Calculated properties

At the GGA-PBE level, antiperovskite Lu$_{3}$InN shows a volume of 20.6 Å³ per atom. As measured, it has a volume of 20.39 Å³/atom (diffraction).
At the r²SCAN level, the (210) RaCuSi surface (P2$_{1}$3) shows a surface energy of 0.60 J/m².
At the r2SCAN level, P in Ge(001) under +3.5% strain exposed to Cl at Δμ_Cl = 0 eV shows a surface energy of 0.227 J/m², a mean surface stress of -0.0733 N/m, a distance to a phase boundary of 0.84 eV and a segregation energy of -0.290 eV.
At the r2SCAN+rVV10 level, CsBaBr3 (R3c) shows a density of 3.73 g/cm³, an energy above competing phases of 85 meV/atom and a cohesive energy of 3.77 eV/atom. As measured, CsBaBr3 (phase not stated) has a density of 3.8 g/cm³ (single crystal, Eu-doped).
At the HSE level, Li$_{3}$InO$_{3}$ (R-3) shows a computed least direct gap of 4.95 eV.
According to r2SCAN+rVV10, the (103) CsPt$_{2}$Sb$_{2}$ surface (I4/mmm) (remark: perhaps lowered by a distortion) has a surface energy of 0.49 J/m².
According to r²SCAN, Hf4CS (P63/mmc) has a density of 11.85 g/cm³, an energy above competing phases of 80 meV/atom and a states at Fermi level of 0.51 per eV per atom.
According to r²SCAN, Zr$_{6}$Au$_{2}$O (I4/mmm) has a volume of 19.3 Å³ per atom.